Within PBE, HfTaC<sub>2</sub> in P4/mmm, no. 123 is found to have a mean atomic volume of 11.8 Å^3/atom.
Within PBEsol, a neutral vacancy on the Ga sublattice (site 1 of 2) in Ga<sub>2</sub>Al<sub>3</sub>P<sub>5</sub> in Cm, no. 8 (30-atom cell) (remark: doubtful: the moment doesn't fit the electron count, so bands are partly filled on this k-mesh) is found to have a calculated maximum gap around the Fermi energy of 1.190 eV and a calculated energy of the lowest unoccupied state relative to the highest occupied state of 0.000 eV.
GaAl<sub>4</sub>Sb<sub>5</sub> in R3m, no. 160 was studied in PET-MAD-S 1.6+D3(BJ) (machine-learned potential), where its lowest zone-center optical phonon frequency (negative if imaginary) equals 33.55 cm^-1.
The (10-10) surface of wurtzite CdSe in P63mc (7.6 Å film) was studied in r2SCAN (remark: doubtful: it includes the strain energy of another functional's geometry), where its γ<sub>surf</sub> equals 0.31 J m-2.
Within PBEsol, neutral interstitial Li in benitoite-type BaTiSi<sub>3</sub>O<sub>9</sub> (28-atom cell) is found to have a total spin moment per cell of 1 μB and a largest single-site spin moment (m<sub>max</sub>) of 0.464 μB.
H<sub>5</sub>P<sub>3</sub>O<sub>10</sub> in P-1, no. 2 was studied in LDA, where its electron effective mass m* equals 0.58 m_0.
HfZrS<sub>2</sub>Se<sub>2</sub> in C2, no. 5 was studied in LDA (remark: doubtful), where its hole eff. mass (directional harmonic avg.) equals 1.387 m_0.
Zr<sub>6</sub>CN<sub>5</sub> in C2/m, no. 12 was studied in SevenNet-0 (machine-learned potential), where its Hill shear modulus equals 109.2 GPa and its E<sub>Hill</sub> equals 284.8 GPa.
Within PBE, Ni<sub>2</sub>GeSi in Pmc2<sub>1</sub>, no. 26 is found to have an average DOS within approximately ±0.2 eV of the Fermi level of 0.274 states/eV per atom, a Hill shear modulus of 70.40 GPa and an E<sub>Hill</sub> of 182.5 GPa.
Within PBEsol, Ga<sub>2</sub>Al<sub>3</sub>Sb<sub>5</sub> in Cm, no. 8 (remark: doubtful: it relaxed to a cell whose proportions differ from the given one's by over 8%) is found to have a calculated minimum direct band gap of 0.584 eV.
Within r2SCAN, neutral interstitial H in Ba<sub>2</sub>ZrSnO<sub>6</sub> in P4/mmm, no. 123 (30-atom cell) is found to have a greatest distance moved by any host atom of 0.165 Å.
ScTi<sub>3</sub>N<sub>4</sub> in R-3m, no. 166 was studied in AM05 (remark: doubtful: it includes the strain energy of another functional's geometry), where its E<sub>form</sub> equals -2.15 eV/atom.
Within r2SCAN, a (10-10) film of Nb2C (about 8 Å thick, with Ta for the outermost Nb) is found to have an average DOS within approximately ±0.2 eV of the Fermi level of 0.820 states/eV per atom.
A neutral vacancy on the F sublattice in calcium fluoride in Fm-3m, no. 225 (24-atom cell) was studied in r2SCAN, where its mean outward relaxation of the nearest neighbours around the defect equals 0.015 Å and its greatest distance moved by any host atom equals 0.015 Å.
A neutral Mo vacancy (site 2 of 2) in delta-MoN in P63mc (32-atom cell, Mo-rich) was studied in PET-MAD-S 1.6 (machine-learned potential), where its defect formation energy equals 0.83 eV.
A neutral vacancy on the Si sublattice (site 3 of 11) in GeSi<sub>11</sub> in Cm, no. 8 (36-atom cell, Si-rich) was studied in MACE-MPA-0 (machine-learned potential), where its defect formation energy equals 2.75 eV.
Within revTPSS, the (11-20) MgScGaO<sub>4</sub> surface in R3m, no. 160 (6.6 Å film) is found to have an electron affinity (EA) of 2.43 eV.
Within PBEsol, the (010) WMoGeSi<sub>3</sub> surface in Amm2, no. 38 (4.6 Å film) is found to have a WF of 4.42 eV.
A neutral S interstitial in Zn3SSeTe in P3m1 (36-atom cell, from the pure elements) was studied in r2SCAN, where its defect formation energy equals 1.37 eV.
A neutral vacancy on the Ti sublattice (site 1 of 3) in ZrTiN<sub>2</sub> in Amm2, no. 38 (24-atom cell, from the pure elements) was studied in PBE, where its defect formation energy equals 2.54 eV.
Within r²SCAN0, In<sub>5</sub>AlAs<sub>6</sub> in P3m1, no. 156 is found to have a calculated maximum gap around the Fermi energy of 1.837 eV and a calculated energy of the lowest unoccupied state relative to the highest occupied state of 1.837 eV.
GeS2 in Fdd2 was studied in optB88-vdW (remark: doubtful: it includes the strain energy of another functional's geometry), where its E<sub>form</sub> equals -0.40 eV/atom. Measurements on GeS2 (phase not stated) find a formation enthalpy of -125.4 kJ/mol, or -0.4332 eV/atom (298 K).
Within PBE+D3(BJ), a neutral Cd vacancy in H2CdO2 in P-3m1 (30-atom cell) is found to have a calculated maximum gap around the Fermi energy of 1.889 eV and a calculated energy of the lowest unoccupied state relative to the highest occupied state of 0.000 eV. When H2CdO2 (P-3m1) is measured, the band gap is 4.45 eV (nanostructure, 40 nm, optical absorption).
Within optB88-vdW, the (100) kesterite Ag<sub>2</sub>ZnSiSe<sub>4</sub> surface (6.0 Å film) (remark: doubtful: it includes the strain energy of another functional's geometry) is found to have a γ<sub>surf</sub> of 0.55 J m-2.
AgW<sub>3</sub> in Fm-3m, no. 225 was studied in EAM (force field) (remark: doubtful: the cell is unstable against strain in DFT), where its Hill shear modulus equals 109.7 GPa, its E<sub>Hill</sub> equals 291.3 GPa, its Hill-averaged Poisson ratio equals 0.328, its longitudinal sound velocity v<sub>l</sub> (polycrystalline) equals 5.106 km/s, its polycrystalline shear wave velocity equals 2.582 km/s and its Debye temperature Θ<sub>D</sub> from the average sound velocity equals 337.5 K.
Within r2SCAN, a neutral vacancy on the Mo sublattice (site 2 of 2) in molybdenum monoarsenide in P6<sub>3</sub>/mmc, no. 194 (32-atom cell) is found to have a mean outward relaxation of the nearest neighbours around the defect of -0.075 Å and a greatest distance moved by any host atom of 0.076 Å.
Within r2SCAN, TiVSi<sub>4</sub> in P2<sub>1</sub>/m, no. 11 is found to have an average DOS within approximately ±0.4 eV of the Fermi level of 0.439 states/eV per atom.
Within PBE+D3, cubic boron arsenide is found to have a calculated bandgap of 1.20 eV. When it is measured, the band gap is 1.8 eV (approximate value).
Within PBE, Ni2SSe in P-6m2 is found to have an a-axis length of 3.570 Å, a c of 5.241 Å, a density of 6.559 g cm⁻³, an average distance from each atom to its closest neighbor of 2.428 Å and a smallest interatomic separation of 2.414 Å.
A two-dimensional crystal of Hf<sub>3</sub>S<sub>2</sub>Se<sub>2</sub>Te<sub>2</sub> in C2/m, no. 12 (1 layer) was studied in PBE+D3(BJ), where its WF equals 4.86 eV.
Within PBE, PtPdGeSi in P21/m is found to have an E<sub>form</sub> of -0.56 eV/atom.
Within PBE, a (10-10) film of Ti (about 10 Å thick, with Ta for the outermost Ti) is found to have a calculated bandgap of 0.00 eV.